Computed values

HSE12s predicts that ZrTi2Te6 (P-31m) has a DOS within ~0.4 eV of EF of 0.244 states/eV per atom. r2SCAN predicts that a (112̄0)-oriented surface of rhombohedral Cd2 Hg2 S1 Te3 (No. 160) (thickness t = 4.5 Å) has an IP of 5.53 eV. r²SCAN+D3(BJ)-ATM predicts that tetragonal Al4 La1 Pd2 Si1 (No. 129) has a DOS within ~0.4 eV of EF of 0.330 states/eV per atom. DD-r²SCANH predicts that S incorporated on the F sublattice (SF) (site 1 of 2) in tetragonal Ba2 Cd1 F2 Se2 (No. 115) (1/8 substitution) has a calculated widest DOS gap near the Fermi level EF of 2.176 eV, a calculated energy gap between occupied and unoccupied states of 0.705 eV, a net spin magnetisation per cell of 1 Bohr magnetons and a maximum local spin moment of 0.596 Bohr magnetons. TM gives monoclinic Co2 Ir1 Mo1 Si3 Ti2 (No. 6) (remark: doubtful: it includes the strain energy of another functional's geometry) an E_f of -0.81 eV per atom. HSE06 predicts that a (100)-oriented surface of tetragonal Au3 Ba1 Ge1 (No. 107) (thickness t = 9.5 Å) has a calculated band gap of 0.00 eV. HSE06+D3 predicts that Sb6S4Te5 (C2/m) has a calculated direct gap Eg,dir of 0.780 eV. r2SCAN gives the (100) surface of Mg3Ge2 (P43212) (10.6 Å film) an E_vac − EF of 3.82 eV. HISS predicts that a (112̄0)-oriented surface of hexagonal Ga1 Mg3 (No. 187) (thickness t = 6.4 Å) (remark: doubtful: it includes the strain energy of another functional's geometry) has a surface energy σ of 0.70 J/m2. HSE06 gives a (010)-oriented surface of orthorhombic Be1 Ge1 N2 (No. 33) (thickness t = 8.9 Å) a mean nearest-neighbour (NN) spacing of 1.722 Å, a slab thickness between the outermost nuclei of 7.360 Å and a minimum interatomic distance of 1.587 Å. HSEsol gives a neutral Ti self-interstitial (Tiᵢ) in monoclinic F11 Na1 Ti1 Zr2 (No. 12) (supercell of 30 atoms) (remark: doubtful: a hybrid seldom loses a moment, so this one has probably kept a false state from its start) a calculated widest DOS gap near the Fermi level EF of 4.952 eV, a calculated energy gap between occupied and unoccupied states of 0.725 eV, a net spin magnetisation per cell of 0.000 Bohr magnetons and a maximum local spin moment of 1.673 Bohr magnetons. r²SCAN+rVV10 predicts that W substituting for Sn in Sr2SnO4 (P42/ncm) (1 in 4) has a calculated widest DOS gap near the Fermi level EF of 2.937 eV and a calculated energy gap between occupied and unoccupied states of 0.212 eV. When undoped Sr2SnO4 (Cmce) is measured, the optical gap is 4.6 eV (roughly, at an unstated temperature, by optical absorption). PBEsol predicts that Sb incorporated on the Bi sublattice (SbBi) in monoclinic Bi2 Mn1 Ni1 O6 (No. 14) (1/8 substitution) has an energy of substitution of 0.39 eV. HSE06 gives orthorhombic Br3 Tc1 (No. 59) (remark: doubtful: the run may have ended in a false, metastable or unconverged electronic or spin state) a DOS within ~0.4 eV of EF of 0.422 states/eV per atom. PBEsol gives a (001)-oriented surface of triclinic Cr1 N3 Sr2 (No. 2) (thickness t = 6.0 Å) a calculated band gap of 1.29 eV. AM05 predicts that a (112̄0)-oriented surface of trigonal Co1 Cu4 Ni1 (No. 156) (thickness t = 6.2 Å) has a calculated band gap of 0.00 eV.